| crystal | case | theory | result | experiment |
|---|---|---|---|---|
| (10-10)-oriented 2H-GaSb surface | 11.2 Å slab | LDA | calculated band gap 0.44 eV | GaSb (P63mc): band gap 0.84 eV (nanostructure, monochromated valence EELS onset) |
| cubic PdSe₂ | iridium-on-palladium substitution (IrPd), substitution level 1/8 | PBE | electronic DOS in a window of about ±0.4 eV centered on the Fermi energy 0.567 states/eV per atom | - |